First-principles data

orthorhombic GeS in Pnma, sheet, 2 layers by rev-vdW-DF2 → computed lowest direct band-gap energy E_dir 1.406 eV; vs experiment: bulk GeS (Pnma): smallest direct gap 1.59 eV (single crystal, 295 K, photoreflectance)
ZrO2, film with its surfaces parallel to the (100) planes, ~9 Å thick, outermost Zr replaced by Ti by BLYP → computed lowest direct band-gap energy E_dir 1.685 eV